{"formula": "CuCoRhF₆", "sg": "P312", "case": "uud state", "xc": "CAM-B3LYP", "maximum site-projected spin moment [Bohr magnetons]": 2.766}
{"formula": "La6IrO12", "sg": "R-3", "case": "+3% biaxial strain in the (0001) plane, other dimensions held", "xc": "PBEsol", "maximum site-projected spin moment [Bohr magnetons]": 1.541, "median optical transition energy [eV]": 5.914, "strain energy per atom [meV atom⁻¹]": 23.47, "mean in-plane normal stress in the tension-positive convention [GPa]": 7.699}
{"formula": "SrMnCl₄", "sg": "P2/m", "case": "uud state", "xc": "r2SCAN+rVV10", "maximum site-projected spin moment [Bohr magnetons]": 4.545, "energy relative to the ferromagnetically initialized state [meV per Mn atom]": -0.279}
{"formula": "iron(III) antimonate", "sg": "I4₁md", "xc": "SCAN+rVV10", "remark": "doubtful: a missing or small moment may come from starting with too little spin, or none", "maximum site-projected spin moment [Bohr magnetons]": 2.814}
{"formula": "Ca₃NiN₂O", "sg": "P4/mmm", "xc": "r2SCAN", "remark": "not the ground state", "maximum site-projected spin moment [Bohr magnetons]": 1.093}
{"formula": "Mg₂MnTeO₆", "sg": "P1", "case": "120° spiral magnetic order", "xc": "PBEsol", "maximum site-projected spin moment [Bohr magnetons]": 4.343, "energy relative to the ferromagnetically initialized state [meV per Mn atom]": -27.32}
{"formula": "NaOsBr₆", "sg": "R-3m", "case": "under an applied pressure of 1 GPa", "xc": "GAM", "maximum site-projected spin moment [Bohr magnetons]": 1.922}
{"formula": "PbMoF₆", "sg": "P312", "xc": "PBEsol+SOC", "maximum site-projected spin moment [Bohr magnetons]": 1.666, "max. abs. orbital moment on a single atom [Bohr magnetons]": 0.253}
{"formula": "MoSnTe₄", "sg": "Cmc2₁", "xc": "HSE06", "maximum site-projected spin moment [Bohr magnetons]": 1.234}
{"formula": "MoAsF6", "sg": "R-3", "xc": "r2SCAN50", "maximum site-projected spin moment [Bohr magnetons]": 2.666, "median optical transition energy [eV]": 14.50}
{"formula": "Cu2CrGeSe4", "sg": "Pmn21", "xc": "HSE06", "maximum site-projected spin moment [Bohr magnetons]": 3.673}
{"formula": "NbVI₆", "sg": "P-31m", "case": "uniaxial strain ε = -1.5% along [11-20]", "xc": "r2SCAN+D3(BJ)", "maximum site-projected spin moment [Bohr magnetons]": 2.464, "strain energy per atom [meV atom⁻¹]": 0.537, "uniaxial stress (tension positive) [GPa]": -0.341}
{"formula": "FeCoC", "sg": "P2/m", "case": "90° spiral magnetic order", "xc": "PBEsol", "maximum site-projected spin moment [Bohr magnetons]": 1.207, "energy relative to the FM-initialized state [meV per Fe atom]": 28.48, "DOS within ~0.4 eV of E_F [states/eV per atom]": 1.065}
{"formula": "CsRbMnCl4Br2", "sg": "I-4m2", "xc": "HSE06", "maximum site-projected spin moment [Bohr magnetons]": 3.405}
{"formula": "C₄H₁₂I₂CuN₂₀", "sg": "P4nc", "xc": "HISS", "maximum site-projected spin moment [Bohr magnetons]": 0.773}
{"formula": "neptunium trifluoride", "sg": "P6₃/m", "xc": "OFR2", "maximum site-projected spin moment [Bohr magnetons]": 3.934}
{"formula": "IrAuF6", "sg": "R-3", "xc": "r2SCAN+SOC", "maximum site-projected spin moment [Bohr magnetons]": 0.578, "max. abs. orbital moment on a single atom [Bohr magnetons]": 0.201}
{"formula": "CuSnO₂", "sg": "C2/m", "case": "-3% (010) biaxial strain", "xc": "HSE06+D3(BJ)", "maximum site-projected spin moment [Bohr magnetons]": 0.705}
{"formula": "In₂VF₆", "sg": "C2/m", "case": "alternating spin-up and spin-down (001) planes", "xc": "BEEF-vdW", "maximum site-projected spin moment [Bohr magnetons]": 1.073}
{"formula": "CsFe₂P₂", "sg": "I4/mmm", "case": "in the CsFe₂As₂ lattice", "xc": "r2SCAN+SOC", "remark": "doubtful", "maximum site-projected spin moment [Bohr magnetons]": 0.713}
{"formula": "CsRbMgCrH₆", "sg": "P3m1", "case": "moments aligned ferromagnetically", "xc": "HSEsol", "maximum site-projected spin moment [Bohr magnetons]": 1.986}
{"formula": "nickel tantalate", "sg": "Cmmm", "xc": "HSE06", "remark": "not the ground state", "maximum site-projected spin moment [Bohr magnetons]": 1.731, "median optical transition energy [eV]": 8.743, "lab value": "NiTa2O6 (tri-rutile, P42/mnm): ordered moment = 1.93 μB (for Ni, 2 K, neutron powder diffraction)"}
{"formula": "RbCo3O6", "sg": "C2/m", "xc": "HSE06", "maximum site-projected spin moment [Bohr magnetons]": 1.117}
{"formula": "BaCrS₂O₈", "sg": "R-3", "xc": "HSE06", "maximum site-projected spin moment [Bohr magnetons]": 3.706}
{"formula": "In2PbMnCl6", "sg": "R-3", "xc": "HSE06", "maximum site-projected spin moment [Bohr magnetons]": 4.560}
{"formula": "CrPd6Zn", "sg": "P4/mmm", "case": "spins 120° spiral", "xc": "AM05", "maximum site-projected spin moment [Bohr magnetons]": 2.458}
{"formula": "C12H12Br2Cl2CuN2", "sg": "P-1", "case": "+3% biaxial strain in the (001) plane", "xc": "r2SCAN+D4", "maximum site-projected spin moment [Bohr magnetons]": 0.546}
{"formula": "BaMnAs₂O₈", "sg": "C2/m", "xc": "PBEsol", "maximum site-projected spin moment [Bohr magnetons]": 2.663}
{"formula": "RbTiBr₃", "sg": "P6₃/mmc", "case": "-2.4% biaxial (11-20) strain at constant perpendicular cell length", "xc": "OFR2", "remark": "doubtful: the k-mesh, or the interpolation on it, may be too coarse", "maximum site-projected spin moment [Bohr magnetons]": 1.067}
{"formula": "NpPd₂Si₂", "sg": "I4/mmm", "xc": "LDA", "maximum site-projected spin moment [Bohr magnetons]": 3.358}
{"formula": "CeMnNiGe₂", "sg": "I-4m2", "xc": "PBEsol", "maximum site-projected spin moment [Bohr magnetons]": 2.927}
{"formula": "Sn₂V₂SSe₇", "sg": "P3m1", "xc": "HSE06+D3(BJ)", "maximum site-projected spin moment [Bohr magnetons]": 1.661}